Q: What does PET-MAD-S 1.6 (machine-learned potential) give for IrNbP (P-62m) (remark: without LO-TO splitting)?
A: The ω$_{max}$(Γ) is 442 cm^-1.

Task: estimate the DFT (PBEsol) result for Al$_3$GaN$_5$Y (Imm2) (+1.5% isotropic strain within the (100) plane) (remark: without LO-TO splitting).
Answer: ω$_{max}$(Γ) 757 cm^-1

Q: What does DFT (r2SCAN) give for ZnP2 (Pna21) (remark: without LO-TO splitting)?
A: The ω$_{max}$(Γ) is 474 cm^-1.

Q: What does PET-MAD-S 1.6+D3(BJ) (machine-learned potential) give for GaLiNbRh (F-43m) (remark: without LO-TO splitting)?
A: The ω$_{max}$(Γ) is 406 cm^-1.

Task: estimate the PET-MAD-S 1.6 (machine-learned potential) result for MoN$_3$Y (Ama2) (remark: without LO-TO splitting).
Answer: ω$_{max}$(Γ) 909 cm^-1

When TaS2 (P63/mmc) is measured, the highest zone-centre phonon is 400 cm⁻¹ (2H, Raman spectroscopy).
Task: estimate the rVV10 result for 2H-tantalum disulphide (remark: without LO-TO splitting).
Answer: ω$_{max}$(Γ) 384 cm^-1

Task: estimate the DFT (PBEsol) result for Hg$_3$SSe$_2$ (C2/c) (remark: without LO-TO splitting).
Answer: ω$_{max}$(Γ) 314 cm^-1

Q: What does DFT-LDA give for P$_2$Rh$_2$Sr (I4/mmm) (remark: without LO-TO splitting)?
A: The ω$_{max}$(Γ) is 383 cm^-1.

Q: What does DFT (PBEsol) give for HgMgTe$_2$ (P-4m2) (+0.5% isotropic strain within the (001) plane) (remark: without LO-TO splitting)?
A: The ω$_{max}$(Γ) is 247 cm^-1.

Q: What does hybrid DFT (HSE06) give for F$_6$MnRb$_2$Ta (Fm-3m) (remark: without LO-TO splitting)?
A: The ω$_{max}$(Γ) is 504 cm^-1.

Task: estimate the PET-MAD-S 1.6 (machine-learned potential) result for BaGaOP (P3m1) (remark: without LO-TO splitting).
Answer: ω$_{max}$(Γ) 574 cm^-1

Q: What does DFT (PBEsol) give for CdHgSe$_2$ (P3m1) (same cell size and shape as HgZnSe$_2$) (remark: without LO-TO splitting)?
A: The ω$_{max}$(Γ) is 222 cm^-1.

Task: estimate the DFT (r2SCAN) result for RbScTe$_2$ (R-3m) (+1% [1-100] uniaxial strain, lateral dimensions fixed) (remark: without LO-TO splitting).
Answer: ω$_{max}$(Γ) 232 cm^-1

Q: What does PET-OMat-S (machine-learned potential) give for BiZr$_3$ (P6$_3$/mmc) (remark: without LO-TO splitting)?
A: The ω$_{max}$(Γ) is 183 cm^-1.

Task: estimate the DFT (r2SCAN) result for BaBi$_4$Cs$_4$Sr$_3$ (I-42m) (+1.6% isotropic strain within the (001) plane) (remark: without LO-TO splitting).
Answer: ω$_{max}$(Γ) 131 cm^-1

Q: What does hybrid DFT (HSE06) give for MgSbZr (P4/nmm) (remark: without LO-TO splitting)?
A: The ω$_{max}$(Γ) is 259 cm^-1.